## full-Heusler Ni$_{2}$MnSn
LDA results
ΔE$_{f}$: -0.1 eV/atom
expt.: formation enthalpy -118.8 kJ/mol (298 K, direct reaction calorimetry)

## HfCrN$_{2}$ (hafnium chromium nitride) (P$\bar{3}$m1)
PBEsol results
ΔE$_{f}$: -1.0 eV/atom

## Sb4Se5S, sheet, +1.6% uniaxial strain in its plane, at right angles to a shortest lattice vector, other dimensions held
PBEsol results
electron band mass: 0.25 mₑ

## SrAlSiH (P3m1), on the lattice of SrAlGeH
PBEsol results
elastic stiffness c33: 56.99 GPa
elastic stiffness c44: 41.41 GPa
Poisson's ratio (Voigt–Reuss–Hill average): 0.180
longitudinal wave velocity of the polycrystalline aggregate: 5.764 km/s
transverse acoustic velocity v$_{T}$ in polycrystalline form: 3.601 km/s
θ$_{D}$ from elastic constants: 443.5 K

## WSiC$_{2}$ (P3m1)
PET-OMat-S (machine-learned potential) results
ΔE$_{f}$: 0.2 eV/atom

## CsCl-type TiPd
PBE results
density of states within about 0.2 eV of the Fermi energy: 1.489 states/eV per atom
mean Fermi velocity ⟨v$_{F}$⟩: 3.735 10⁵ m/s

## TaS$_{2}$ (tantalum sulfide), freestanding sheet, +1% biaxial strain in its plane
CHGNet 0.3.0 (machine-learned potential) results
lowest optical phonon frequency at Γ (imaginary shown as negative): 135.5 1/cm

## SbVN$_{2}$Cl$_{2}$, freestanding sheet
PBEsol results
density of states within about 0.2 eV of the Fermi energy: 0.372 states/eV per atom

## InGa2AsSb2 (P3m1), +2.25% shear strain between [0001] and [1-100]
MACE-MPA-0 (machine-learned potential) results
strain energy per atom: 0.934 meV/atom
stress in shear: 0.445 GPa

## cubic Ca$_{3}$NAs, on the lattice of Ca3NP
LDA results
lowest optical phonon frequency at Γ (imaginary shown as negative): 99.16 1/cm

## Cu2SSe (P-6m2), at 12 GPa
WC results
density of states within about 0.4 eV of the Fermi energy: 0.298 states/eV per atom

## Rb$_{2}$Mg$_{2}$SbBi (P4mm)
PET-OMat-S (machine-learned potential) results
elastic stiffness c44: 9.76 GPa

## GeSi$_{2}$N$_{4}$ (Pm), at 4.5 GPa
GFN1-xTB (tight binding) results
volume per atom: 11 Å³/atom

## TlGaSSe (R3m)
PBEsol results
volume per atom: 22 Å³/atom

## Y$_{3}$Sc$_{2}$InN$_{6}$ (yttrium scandium indium nitride) (P2/m)
HSEsol results
calculated band gap: 1.5 eV

## RbN$_{3}$ (rubidium nitride) (P4/mmm)
PET-OMAD-S (machine-learned potential) results
volume per atom: 19 Å³/atom

## Ta$_{4}$CN (P312), -1.6% biaxial strain in the (11-20) plane
PBEsol results
volume per atom: 13 Å³/atom

## W2GeSiO8 (Imm2)
SevenNet-l3i5 (machine-learned potential) results
bulk modulus B$_{0}$: 223 GPa

## Rb$_{2}$SnF$_{6}$ (rubidium tin fluoride) (P$\bar{3}$m1), on the lattice of Rb2GeF6
PBE results
remark: doubtful
orientationally averaged effective hole mass (harmonic average): 5.968 mₑ

## Ga$_{3}$AlN$_{4}$ (gallium aluminum nitride) (Pm), Pm order with 42% unlike pairs
SevenNet-0 (machine-learned potential) results
volume per atom: 11 Å³/atom

## GaAlAsSb (Pmm2), on the lattice of GaAlPSb
TPSS results
calculated band gap: 0.3 eV

## anatase-type ZrO$_{2}$, on the lattice of SnO2
GW (G0W0@PBEsol) results
calculated direct band gap: 5.902 eV
expt.: unstrained ZrO2 (monoclinic, P21/c): smallest direct gap 5.3 eV (electron energy loss spectroscopy)

## In2Ga2Sb3P (R3m), +2% biaxial strain in the (0001) plane
PBE+D3 results
density of states at the Fermi energy: 0.107 states/eV per atom
strain energy per atom: 6.816 meV/atom
half-trace of the in-plane stress tensor (compression negative): 1.751 GPa

## NbSiAs (P4/nmm)
r2SCAN results
density of states within about 0.2 eV of the Fermi energy: 0.185 states/eV per atom

## GeSn$_{2}$N$_{4}$ (I$\bar{4}$2d), at 4 GPa
PBE results
volume change: -7.439 %

## In$_{5}$Al$_{2}$SbAs$_{6}$ (Imm2)
PET-OMAD-S+D3(BJ) (machine-learned potential) results
Voigt–Reuss–Hill shear modulus: 25.30 GPa
VRH Young's modulus: 66.54 GPa
Poisson's ratio (Voigt–Reuss–Hill average): 0.315
Vickers hardness (empirical model): 3.821 GPa
longitudinal wave velocity of the polycrystalline aggregate: 4.182 km/s
transverse acoustic velocity v$_{T}$ in polycrystalline form: 2.174 km/s

## alpha-Li$_{3}$N, +1% uniaxial strain along [0001], other dimensions held
HSE06@PBE results
calculated band gap: 2.0 eV
expt.: unstrained Li3N (P6/mmm): band gap 2.2 eV (300 K)

## ZnSiBi$_{2}$ (P4/mmm)
vdW-DF results
density of states within about 0.2 eV of the Fermi energy: 0.543 states/eV per atom

## BeZnSe2 (R3m)
PBEsol results
mass per unit volume: 4.910 g/cm^3
mean NN distance: 2.279 Å
cell length a: 3.810 Å
unit cell dimension c: 18.75 Å
average distance from the Be site to its 4 nearest neighbors: 2.278 Å

## SnSi2Ge3 (Imm2), +0.5% uniaxial strain along [001]
r2SCAN results
volume per atom: 24 Å³/atom

## In$_{4}$B$_{4}$As$_{3}$Sb$_{5}$ (Pmm2), -0.75% uniaxial strain along [100]
r2SCAN results
d$_{max}$ from Sb to its first coordination shell: 2.360 Å
average transverse strain: 0.226 %

## TiTaC$_{2}$ (titanium tantalum carbide) (R$\bar{3}$m)
PBE results
density of states within about 0.2 eV of the Fermi energy: 0.295 states/eV per atom
mean Fermi velocity ⟨v$_{F}$⟩: 6.789 10⁵ m/s